{"formula": "Dy2Co2Cd", "sg": "#55", "xc": "PBE", "lattice constant a [Å]": 7.102, "lattice constant b [Å]": 7.135, "lattice constant c [Å]": 3.909}
{"formula": "HfNF", "sg": "#216", "xc": "PET-MAD-S 1.6+D3(BJ) (machine-learned potential)", "formation energy [eV/atom]": -2.64}
{"formula": "Mg2GaVP4", "sg": "#82", "case": "+2% biaxial strain in (100), no Poisson relaxation", "xc": "PBEsol", "lowest optical phonon at the zone centre (negative if imaginary) [cm⁻¹]": 85.49}
{"formula": "NbWS4", "sg": "#187", "xc": "PET-OMat-S (machine-learned potential)", "remark": "doubtful: it includes the strain energy of another functional's geometry", "formation energy [eV/atom]": -0.88}
{"formula": "Mg4Se3Te", "sg": "P3m1", "case": "+1.6% uniaxial strain along [1-100], other dimensions held", "xc": "HSE06@PBE", "computed band gap [eV]": 2.40}
{"formula": "Li4GdCu5Cd2", "sg": "P4/mbm", "xc": "PBE+U", "magnetic moment [μB/atom]": 0.68}
{"formula": "Fe2PBr", "sg": "#156", "xc": "rev-vdW-DF2", "remark": "not the ground state", "volume [Å³/atom]": 18.8}
{"formula": "GaAlPAs", "sg": "#25", "case": "+1% biaxial strain in (001), no Poisson relaxation", "xc": "PBEsol", "remark": "without LO-TO splitting", "highest zone-center phonon [cm-1]": 420}
{"formula": "Ag3Y2In3", "sg": "#187", "xc": "LDA", "remark": "doubtful: it includes the strain energy of another functional's geometry", "formation energy [eV/atom]": -0.08}
{"formula": "pyrochlore Cd2Sb2O7", "case": "uniaxial strain ∥ [001]: +1%", "xc": "PBEsol", "volume [Å³/atom]": 12.6}
{"formula": "ZrGeO4", "sg": "#119", "xc": "PBEsol", "volume [Å³/atom]": 12.4, "measured": "ZrGeO4 (I41/a): volume = 10.41 Å³/atom (diffraction)"}
{"formula": "purple plague (AuAl2)", "sg": "#225", "case": "uniaxial strain ∥ [111]: +1%", "xc": "r²SCAN", "density of states within about 0.2 eV of the Fermi level [states/eV per atom]": 0.294, "mean Fermi velocity [10⁵ m/s]": 11.16, "energy relative to the unstrained cell [meV/atom]": 0.854, "uniaxial stress, positive in tension [GPa]": 1.476}